* Y2BiGaO7 (#2): HSE06 hybrid DFT calculated least direct gap 3.53 eV
* Cs5As3O10 (#15): HSE06 hybrid DFT calculated least direct gap 5.32 eV
* Cs4Zn3F10 (#64): HSE06 hybrid DFT calculated least direct gap 7.16 eV
* Cs6Ta5Nb(O2)F34 (#1): HSE06 hybrid DFT calculated least direct gap 5.19 eV
* Cs7Zn12InSe16 (#1): HSE06 hybrid DFT calculated least direct gap 3.15 eV
* Ba2TiO4 (#139): HSE06 hybrid DFT calculated least direct gap 3.48 eV, calculated band gap with spin-orbit coupling 3.29 eV
* GaAlSe2S (#164): HSE06 hybrid DFT calculated least direct gap 2.29 eV
* Be2PoTe (#122): HSE06 hybrid DFT calculated least direct gap 2.39 eV
* BaAg2TiTe4 (#121): HSE06 hybrid DFT calculated least direct gap 0.46 eV
* K29Li3Si32 (R-3): HSE06 hybrid DFT calculated least direct gap 2.34 eV
* ZrO2 (#60): HSE06 hybrid DFT calculated least direct gap 5.96 eV, calculated band gap with spin-orbit coupling 5.96 eV; vs lab value: ZrO2 (monoclinic, P21/c): smallest direct gap 5.3 eV (electron energy loss spectroscopy); ZrO2 (phase not stated): band gap 5.6 eV (nominal reported gap)
* Li3In17N18 (#6): HSE06 hybrid DFT calculated least direct gap 0.85 eV
* Na2ZnSiSe3S (P1): HSE06 hybrid DFT calculated least direct gap 3.51 eV
* YSnNbO6 (#14): r2SCAN meta-GGA calculated least direct gap 3.45 eV
* SrMnHf2S6 (#12): HSE06 hybrid DFT calculated least direct gap 2.14 eV, calculated band gap with spin-orbit coupling 2.14 eV
* Mg2Ge3O8 (#212): HSE06 hybrid DFT calculated least direct gap 5.45 eV, density 4.68 g/cm³
* Li2ZrO3 (#12): HSE06 hybrid DFT calculated least direct gap 5.85 eV, calculated band gap with spin-orbit coupling 5.78 eV; vs lab value: Li2ZrO3 (C2/c): smallest direct gap 5.5 eV (powder, UV-vis diffuse reflectance)
* Na3BiTe3 (P213): HSE06 hybrid DFT calculated least direct gap 1.93 eV
* Na4MoO5 (P-1): HSE06 hybrid DFT calculated least direct gap 4.41 eV
* chalcopyrite CaGeN2: r2SCAN meta-GGA calculated least direct gap 3.34 eV
* SrCdHf2O6 (#137): HSE06 hybrid DFT calculated least direct gap 4.79 eV
* BiNb3O10 (#2): HSE06 hybrid DFT calculated least direct gap 2.46 eV
* Cu2MgGeSe4 (#82): HSE06 hybrid DFT calculated least direct gap 1.30 eV
* Ag2Ga2Te3Se (#5): HSE06 hybrid DFT calculated least direct gap 1.26 eV, calculated band gap with spin-orbit coupling 1.08 eV